Computed values

Within PBEsol, ScCu2Al (space group Fm-3m) is found to have an average volume per atom of 14.4 A^3/atom. fcc aluminum was studied in PBEsol, where its bulk modulus B0 equals 82 GPa. In experiments on it, the bulk modulus is 70 GPa (typical value). Li2CuSb (space group F-43m) (+2% [111] uniaxial strain, lateral dimensions fixed) was studied in PET-OMat-S (machine-learned potential), where its strain energy equals 2.288 meV per atom and its uniaxial stress (tension positive) equals 2.208 GPa. boron nitride (space group F-43m) ((001)-plane biaxial strain: -3%) was studied in PBE, where its calculated minimum direct band gap equals 8.833 eV. Measurements on BN (hexagonal (layered), P63/mmc) find a smallest direct gap of 6.42 eV (film, 300 K, photocurrent excitation spectroscopy).